rhombohedral Al4C3 (space group R-3m), under biaxial strain of +4.5% in the (0001) plane
functional: revPBE
volume: 12.7 Å³ per atom
measured: unstrained Al4C3 (R-3m): volume 11.42 Å³/atom (diffraction)

InFe3O6 (space group C2/m)
functional: PBE+U
formation energy: -1.67 eV per atom

Ru2GeSi (space group P21)
functional: DFT (LDA)
remark: doubtful: the gap is so narrow that the bands may be crossed or inverted
calculated band gap: 0.14 eV
measured: RuSi0.5Ge0.5 (alloy, P213): band gap 0.2 eV (electrical transport)

ZrRuSi (space group P-62m), under biaxial strain of +3% in the (11-20) plane
functional: DFT-PBEsol
calculated band gap: 0.00 eV
measured: unstrained ZrRuSi (Fe2P type, P-62m): band gap 0 eV (a metal, no gap)